Simulation summary

Mn3Pd (Pmmm)
functional: r²SCAN
average volume per atom: 14.7 Å^3/atom

cubic spinel CoFe2O4
functional: r2SCAN+U
average volume per atom: 10.8 Å^3/atom

TiSiSe (P4/nmm, no. 129)
functional: r²SCAN
average volume per atom: 17.5 Å^3/atom

Na3TaF8 (C2/c, no. 15)
functional: r²SCAN
average volume per atom: 12.1 Å^3/atom
experimental value: volume 12.42 Å³/atom (diffraction)

LiNiBi (P6_3/mmc, no. 194)
functional: r2SCAN+rVV10
average volume per atom: 16.8 Å^3/atom

CoNi9 (P2_1, no. 4)
functional: r²SCAN
average volume per atom: 10.6 Å^3/atom

Ag2CdGeS4 (Pna2_1, no. 33)
functional: HSE
average volume per atom: 23.3 Å^3/atom

ZrTaOs2 (Fm-3m)
functional: r²SCAN
average volume per atom: 16.6 Å^3/atom

Y10HfN12 (I4mm)
functional: r²SCAN
average volume per atom: 14.6 Å^3/atom

LiAgCdGeS4 (I-4, no. 82)
functional: r²SCAN
average volume per atom: 22.1 Å^3/atom

FeNi8Cu6 (P-3m1, no. 164)
functional: r²SCAN
average volume per atom: 11.0 Å^3/atom

SrIn2SiSeS5 (P31)
functional: HSE06+D3
average volume per atom: 23.6 Å^3/atom

Hf12Re3Os6Ag5 (Cmmm, no. 65)
functional: r²SCAN
average volume per atom: 17.6 Å^3/atom

LaAl44Si15 (P4/m, no. 83)
functional: r²SCAN
average volume per atom: 15.8 Å^3/atom

Ni2Pd3Pt5 (P4/mmm)
functional: r²SCAN
average volume per atom: 14.3 Å^3/atom

ordered In0.5Ga0.5S (Pmn2_1, no. 31)
functional: r2SCAN+rVV10
average volume per atom: 22.0 Å^3/atom

Sc3Zr7Mo2N12 (C2/m, no. 12)
functional: r²SCAN
average volume per atom: 11.5 Å^3/atom

Mn2Fe3Ga3 (Pmmm)
functional: r²SCAN
average volume per atom: 12.9 Å^3/atom

ZnGa2SnAs4 (I-42m)
functional: r²SCAN
average volume per atom: 24.0 Å^3/atom

IrPd3Al2Bi (P4/nmm, no. 129)
functional: GGA-PBEsol
average volume per atom: 16.0 Å^3/atom

BiS2 (Cmc21)
functional: r2SCAN+rVV10
average volume per atom: 24.4 Å^3/atom

Ba4CuNiTi2O12 (C2/m, no. 12)
functional: r²SCAN
average volume per atom: 13.1 Å^3/atom

VSbO4 (P-1, no. 2)
functional: r2SCAN+D4
average volume per atom: 14.5 Å^3/atom

Sr2NCl (R-3m, no. 166)
functional: r²SCAN
average volume per atom: 23.0 Å^3/atom
experimental value: volume 22.81 Å³/atom (diffraction)